Simulation summary

Q: What does HSE12s give for HoVO4 in I41/a?
A: The net magnetic moment μ is 0.67 μB/atom.

Task: estimate the r²SCAN result for magnesium zinc vanadium oxide (MgZnVO4) in Imma, orthorhombic.
Answer: net magnetic moment μ 0.14 μB/atom

Experimentally, Fe (bcc, Im-3m) has a saturation moment per atom of 2.2 μB.
Task: estimate the rMS-RPBEl result for iron in Fm-3m, cubic (remark: doubtful).
Answer: net magnetic moment μ 2.74 μB/atom

Task: estimate the PBEsol result for the (010) surface of Fe3CoNi6 in P21/m (4.0 Å film).
Answer: net magnetic moment μ 1.42 μB/atom

Task: estimate the vdW-DF2 result for the (100) surface plane of Fe-Pt-Ni compound Fe2PtNi in I-4m2, tetragonal (d_slab = 7.3 Å).
Answer: net magnetic moment μ 1.71 μB/atom

Task: estimate the PBEsol+U result for the (110) surface plane of neptunium dioxide in Fm-3m, cubic (d_slab = 7.5 Å).
Answer: net magnetic moment μ 1.00 μB/atom

Q: What does r²SCAN give for the Fe-Cu-Al compound Fe2CuAl3 in P4/mmm, tetragonal?
A: The net magnetic moment μ is 0.50 μB/atom.

Q: What does r²SCAN give for the (010) surface plane of Co-Pt compound CoPt5 in Cmmm, orthorhombic (d_slab = 5.8 Å)?
A: The net magnetic moment μ is 0.58 μB/atom.

Task: estimate the PBEsol result for the (001) surface plane of copper niobium oxide (Cu3Nb2O8) in P-1, triclinic (d_slab = 5.8 Å) (remark: not the ground state).
Answer: net magnetic moment μ 0.08 μB/atom

Task: estimate the HISS result for a sheet of manganese cobalt oxide (MnCoO4) in C2/m, monoclinic (2-layer slab).
Answer: net magnetic moment μ 0.67 μB/atom

Task: estimate the PBEsol result for the (100) surface of Ti2VSi2 in P4/mbm (12.9 Å film).
Answer: net magnetic moment μ 0.18 μB/atom

Q: What does PBEsol+SOC give for Rh4Ni in C2/m?
A: The net magnetic moment μ is 0.12 μB/atom.

Task: estimate the HISS result for the Co-Au-Ga compound CoAu2Ga2 in P3m1, trigonal.
Answer: net magnetic moment μ 0.40 μB/atom

Q: What does PBEsol give for Fe2Pd8Al in C2/m?
A: The net magnetic moment μ is 0.71 μB/atom.

Q: What does HSE06 give for the (110) surface plane of Mn-Rh-Ni-Ga compound MnRhNiGa in F-43m, cubic (d_slab = 8.3 Å)?
A: The net magnetic moment μ is 1.31 μB/atom.

Q: What does r²SCAN give for the (100) surface plane of Co-Pt-Pd compound Co3PtPd2 in C2/m, monoclinic (d_slab = 16.4 Å)?
A: The net magnetic moment μ is 1.18 μB/atom.

Q: What does LDA give for the (010) surface plane of nickel germanide (Ni5Ge) in Cmmm, orthorhombic (d_slab = 5.2 Å)?
A: The net magnetic moment μ is 0.25 μB/atom.

Task: estimate the PBEsol+SOC result for barium nickel oxide (Ba3Ni2O6) in I4/mmm, tetragonal.
Answer: net magnetic moment μ 0.16 μB/atom

Task: estimate the LDA result for a (001) film of Ti-Rh compound TiRh (about 8 Å thick, with gold in place of the outermost rhodium).
Answer: net magnetic moment μ 0.05 μB/atom

Task: estimate the HSE06 result for the (111) surface plane of Eu-Pd compound EuPd3 in Pm-3m, cubic (d_slab = 4.7 Å).
Answer: net magnetic moment μ 1.77 μB/atom

Task: estimate the HSE06 result for the (110) surface of IrCo2Ga in F-43m (8.2 Å film).
Answer: net magnetic moment μ 1.07 μB/atom

Task: estimate the r²SCAN result for gadolinium copper aluminum germanide (GdCuAl4Ge2) in C2/m, monoclinic.
Answer: net magnetic moment μ 0.88 μB/atom

Q: What does optB86b-vdW give for iron nickel boride (FeNiB) in Ima2, orthorhombic?
A: The net magnetic moment μ is 0.68 μB/atom.

Task: estimate the vdW-DF-cx result for the (110) surface plane of inverse Heusler Mn2CoSb (d_slab = 8.3 Å) (remark: doubtful: the run may have ended in a false, metastable or unconverged electronic or spin state).
Answer: net magnetic moment μ 1.64 μB/atom